Li8HfO6 in R-3 was studied in LAK, where its orientationally averaged effective hole mass (harmonic average) equals 1.391 m_e.
Ag1 Al1 in No. 12 (+1% biaxial strain in the (100) plane, other dimensions held) was studied in DFT (PBE), where its mean nearest-neighbour distance equals 2.790 Å, its smallest first-neighbour distance of silver equals 2.790 Å and its maximum distance from Ag to its first-shell neighbors equals 3.036 Å.
I1 Mn2 P1 in No. 8 was studied in MACE-MPA-0 (machine-learned potential) (remark: doubtful), where its B_0 equals 34 GPa.
Within PBE+D3(BJ), Al2B2As3P in P-6m2 is found to have a DOS within ~0.2 eV of E_F of 0.395 states/eV per atom.
Zn2AsF in R3m (at 15 GPa) was studied in SevenNet-l3i5 (machine-learned potential), where its mean atomic volume equals 13.2 Å3/atom.
wurtzite ZnS in P63mc (-3.6% biaxial strain in the (11-20) plane) was studied in DFT (PBE), where its unit cell dimension a equals 3.776 Å, its lattice constant c equals 6.080 Å, its ρ_calc equals 4.171 g/cm³, its mean nearest-neighbour distance equals 2.319 Å, its smallest first-neighbour distance of sulfur equals 2.319 Å and its maximum distance from S to its first-shell neighbors equals 2.342 Å. In experiments on unstrained ZnS (2H wurtzite, P63mc), a = 3.823, c = 6.256 Å (pure end member of linear composition fit). In experiments on unstrained ZnS (wurtzite 2H, P63mc), the density is 4.09 g/cm³ (X-ray density).
Within HSE06@PBE, As1 Ga6 P4 Sb1 in No. 6 (-3.6% biaxial strain in the (001) plane) is found to have a calculated energy band gap of 0.81 eV.
As1 Au1 Sr1 in No. 194 (+3% biaxial strain in the (10-10) plane) was studied in HSE06+D4 (remark: doubtful: the step to a band edge, which was taken from another method's bands, may not hold here), where its calculated energy band gap equals 0.00 eV.
Zr3TiSi4 in Pm was studied in DFT (PBEsol), where its unit cell dimension a equals 5.215 Å, its cell length b equals 3.737 Å, its lattice constant c equals 6.841 Å, its ρ_calc equals 5.405 g/cm³, its mean nearest-neighbour distance equals 2.560 Å and its angle between the a and c axes of the conventional cell equals 90.60 deg.
Within DFT (PBEsol), Ga3 P2 Sb1 in No. 156 (-3% biaxial strain in the (0001) plane) is found to have a mean atomic volume of 21.8 Å3/atom.
Within DFT (PBEsol), MnFePtCo in Pmmm is found to have a DOS within ~0.4 eV of E_F of 1.156 states/eV per atom and a maximum spin magnetic moment on a single atom of 2.706 μ_B.
L12 La3In (-1% biaxial strain in the (110) plane) was studied in DFT (PBE), where its DOS within ~0.2 eV of E_F equals 1.441 states/eV per atom, its E_strained − E_unstrained equals 1.342 meV per atom and its average in-plane stress (tensile positive) equals -0.727 GPa.
Within DFT (PBE), Ge1 Hf1 O2 S1 in No. 123 (remark: doubtful: it includes the strain energy of another functional's geometry) is found to have a formation energy from the elements of -1.77 eV atom⁻¹.
Within hybrid DFT (HSE06), hexagonal GST-124 (remark: doubtful: the step to a band edge, which was taken from another method's bands, may not hold here) is found to have a calculated minimum vertical band gap of 0.556 eV.
Within HSE06@PBE, SnO2 (tin(IV) oxide) in No. 227 is found to have a calculated energy band gap of 3.52 eV. In experiments on SnO2 (rutile, P42/mnm), the band gap is 3.5 eV.
Ge2 Si1 Sn3 in No. 44 (-1% biaxial strain in the (001) plane) was studied in DFT (r2SCAN), where its E_strained − E_unstrained equals 1.749 meV per atom and its average in-plane stress (tensile positive) equals -0.997 GPa.
Within MACE-MPA-0 (machine-learned potential), Au1 In1 S2 in No. 12 is found to have a formation energy from the elements of -0.19 eV atom⁻¹.
Within DFT (PBE), Be5Fe2Al4 in C2/m (+2.4% biaxial strain in the (001) plane) is found to have a mean atomic volume of 11.7 Å3/atom.
Hf8 O13 in No. 148 was studied in vdW-DF2, where its formation energy from the elements equals -3.44 eV atom⁻¹.
Within revPBE, HfGeO4 (hafnium germanate) in No. 115 (remark: doubtful) is found to have an orientationally averaged effective hole mass (harmonic average) of 1.798 m_e.
Within PET-OMat-S (machine-learned potential), B2 Cr1 Ti2 in No. 127 is found to have a G_H of 165.0 GPa, a Hill-averaged Young's modulus of 394.3 GPa, an elastic constant C11 of 429.2 GPa, an elastic constant C12 of 114.7 GPa, an elastic constant C13 of 115.0 GPa and an elastic constant C33 of 391.6 GPa.
Within DFT (PBEsol), TiSiO4 (titanium orthosilicate) in No. 65 is found to have a minimum optical phonon frequency ω_min at the Γ point (imaginary modes negative) of 86.65 1/cm.
Within DFT (PBEsol), rock-salt aluminium arsenide is found to have a mean atomic volume of 18.1 Å3/atom. Measurements on AlAs (F-43m) find a volume of 22.67 Å³/atom (diffraction).
Within rev-vdW-DF2, Sn2SSe in P21/m is found to have a ⟨d_NN⟩ (Sn site, 3-fold coordination) of 2.746 Å.
Pb2GeSi5 in Cmm2 (+1.6% uniaxial strain along [001]) was studied in DFT (PBE), where its mean atomic volume equals 25.6 Å3/atom.
Within DFT (PBE), Ag2 F5 Li1 Na2 in No. 44 (at 9 GPa) is found to have a maximum distance from F to its first-shell neighbors of 2.409 Å and a volume change of -12.41 %.
Within DFT (PBEsol), Pb2ZrTiO6 (lead zirconate titanate 50/50) in No. 87 is found to have a unit cell dimension a of 5.655 Å, a lattice constant c of 8.119 Å, a ρ_calc of 8.309 g/cm³, a mean nearest-neighbour distance of 2.111 Å, a smallest first-neighbour distance of zirconium of 2.088 Å and a maximum distance from Zr to its first-shell neighbors of 2.090 Å.
rock-salt LaSb in Fm-3m was studied in DFT (PBE) (remark: without LO-TO splitting), where its top zone-centre optical mode equals 117 1/cm.
N5 Ti4 Zr1 in No. 166 was studied in LAK, where its mean atomic volume equals 10.3 Å3/atom.
Within DFT (PBEsol), Si1 Sn1 in No. 225 is found to have a DOS within ~0.2 eV of E_F of 0.524 states/eV per atom, an average Fermi velocity of 12.92 10⁵ m/s and a total-energy difference E − E_Cm of 143.0 meV per atom.
Within DFT (PBEsol), Co1 Mn1 Os1 Si1 in No. 216 is found to have a formation energy from the elements of -0.29 eV atom⁻¹.
Within DFT (r2SCAN), Mn2 O6 Sb1 Sc1 in No. 225 (remark: not the ground state) is found to have a maximum spin magnetic moment on a single atom of 4.699 μ_B. Measurements on Mn2 O6 Sb1 Sc1 (R3) find an ordered moment of 4.62 μB (for Mn, 4 K, neutron powder diffraction).